Simulation summary

Ba2CaWO6 (C2/m), +1% uniaxial strain along [001] by r2SCAN → lattice constant a 10.30 Å, lattice constant b 5.912 Å, lattice constant c 6.022 Å, density 6.628 g/cm³, mean distance to the nearest neighbour 2.133 Å, shortest distance from Ba to its first shell of neighbours 2.778 Å
FrAu2CuSe2 (C2/m), uniaxially strained by -1% along [010] by PBEsol (remark: without LO-TO splitting) → highest zone-center phonon 305 cm⁻¹
MoN$_5$Ta$_2$W$_2$ (P3m1) by PBEsol → volume 10.3 Å³ per atom
BeCN$_2$ (I$\bar{4}$m2), at 2.5 GPa by r2SCAN → volume 9.3 Å³ per atom
half-Heusler CdLiP by r2SCAN → density 4.416 g/cm³, mean distance to the nearest neighbour 2.638 Å, lattice constant a 6.092 Å, mean distance from the Cd site to its 4 nearest neighbours 2.638 Å; vs expt.: a = 6.089 Å (powder X-ray diffraction)
chalcopyrite silver indium sulfide (I$\bar{4}$2d) by HSEsol+SOC → calculated band gap 1.40 eV; vs expt.: band gap 1.9 eV (chalcopyrite, direct, at unspecified low temperature, electroreflectance)
WC-type tungsten mononitride by HSE06 (remark: without LO-TO splitting) → highest zone-center phonon 502 cm⁻¹
Hf$_2$N$_4$VZr (Pmmm) by PBEsol → bulk modulus 269 GPa
AuClCsF$_2$ (C2/m) by MGGAC (remark: doubtful) → hole mass (harmonic mean over directions) 4.768 m_e
AuGaNSr (P4/nmm) by PET-MAD-S 1.6 (machine-learned potential) → formation energy -0.65 eV per atom
Al$_2$In$_2$NP$_3$ (Pmm2), -1.5% uniaxial strain along [010] by r²SCAN+SOC → volume 19.8 Å³ per atom
hexagonal chromium disilicide, -2.4% uniaxial strain along [0001] by MS1 → calculated smallest direct gap 0.965 eV; vs expt.: unstrained CrSi2 (P6222): smallest direct gap 0.67 eV (optical absorption)